CdTlN3O6 in R3, rhombohedral by GGA-PBEsol -> frequency of the lowest Γ-point optical mode (negative values denote imaginary frequencies) 38.47 cm⁻¹, ε∞ (isotropic average) 3.591, mean long-wavelength refractive index 1.895, optical anisotropy Δn (ne − no) 0.004
Hg7Se6Te in R3m, at 1.5 GPa by GGA-PBEsol (remark: without LO-TO splitting) -> highest optical phonon frequency at Γ 183 cm⁻¹
beta-cristobalite SiO2 in I-42d, tetragonal, biaxially strained by +0.8% in the (001) plane by GGA-PBEsol -> atomic volume 15 A^3/atom; vs observed: unstrained SiO2 (P3221): volume 12.55 Å³/atom (diffraction)
SrGaInS4 in P4/nbm, tetragonal by GGA-PBEsol -> atomic volume 24 A^3/atom
SrCa2N2 in P-3m1, trigonal by r2SCAN+rVV10 -> atomic volume 18 A^3/atom
InB3Sb2As2 in R3m, rhombohedral by GGA-PBEsol -> frequency of the lowest Γ-point optical mode (negative values denote imaginary frequencies) 39.34 cm⁻¹
ZrCu3 in P63/mmc, hexagonal by r²SCAN -> density of states within about 0.2 eV of the Fermi energy 0.703 states/eV per atom
MoN in P63/mmc, hexagonal, P = 3 GPa by HSE06 -> computed Eg 0.0 eV; vs observed: MoN (phase not stated) at ambient pressure: band gap 0 eV (a metal, no gap)
ZrRh2 in Fd-3m, cubic, same cell size and shape as ZrCo2 by vdW-DF-cx -> density of states within about 0.2 eV of the Fermi energy 0.851 states/eV per atom
B3N2P in C222, orthorhombic by GGA-PBEsol (remark: doubtful) -> ε∞ (isotropic average) 6.859, mean κ_lat (T = 300 K) 101.6 W m⁻¹ K⁻¹, isotopically pure lattice thermal conductivity κ_pure at room temperature, averaged over x, y and z 108.1 W m⁻¹ K⁻¹, mean long-wavelength refractive index 2.619
NiMgGa in Amm2, orthorhombic by GGA-PBEsol (remark: without LO-TO splitting) -> highest optical phonon frequency at Γ 360 cm⁻¹
Rb2HgSnTe4 in I-42m by PET-OMAD-S (machine-learned potential) (remark: without LO-TO splitting) -> highest optical phonon frequency at Γ 184 cm⁻¹